Cu2NiNb (F-43m)
functional: PBEsol
V/N: 12.8 A^3/atom

Al3PAsSb (Imm2)
functional: PBE
V/N: 24.6 A^3/atom

Ti2LaKO6 (Amm2), at a pressure of 4 GPa
functional: MACE-MPA-0 (machine-learned potential)
V/N: 11.9 A^3/atom

Pd
functional: LDA
V/N: 14.1 A^3/atom
observed: volume = 14.75 Å³/atom (diffraction)

InScYN3 (P3m1), (11-20) in-plane biaxial strain of -1.6%
functional: MACE-MPA-0 (machine-learned potential)
V/N: 12.8 A^3/atom

NbHf2N3 (I4/mmm), -2.4% axial strain in the [001] direction
functional: r2SCAN
V/N: 11.1 A^3/atom

TaVSiGe (Pmm2), at a pressure of 16 GPa
functional: PBE
V/N: 14.1 A^3/atom

Al2CuNi (P4/mmm), (001) in-plane biaxial strain of +1.2%
functional: MACE-MPA-0 (machine-learned potential)
V/N: 12.5 A^3/atom

LuCaBaAsO6 (P42/mmc), (001) in-plane biaxial strain of +2%
functional: PET-OMat-S (machine-learned potential)
V/N: 13.5 A^3/atom

CoMo2Sr3O9 (Cmcm)
functional: PBE+U
V/N: 13.3 A^3/atom

Pd4SiGe (P-6m2)
functional: RPBE
V/N: 15.2 A^3/atom

Zr2N2O (P21/m), (001) in-plane biaxial strain of -3%
functional: PBE
V/N: 12.5 A^3/atom

sinoite (Si2N2O), +1% axial strain in the [001] direction
functional: PET-OMat-S (machine-learned potential)
V/N: 12.3 A^3/atom
observed: unstrained Si2N2O (Cmc21): volume = 11.82 Å³/atom (diffraction)

Sn3HfO8 (Pmmm)
functional: PBEsol
V/N: 10.9 A^3/atom

TiSiO4 (Cmmm)
functional: optB88-vdW
V/N: 9.4 A^3/atom

Hg3SSe2 (P-3m1)
functional: r2SCAN
V/N: 22.9 A^3/atom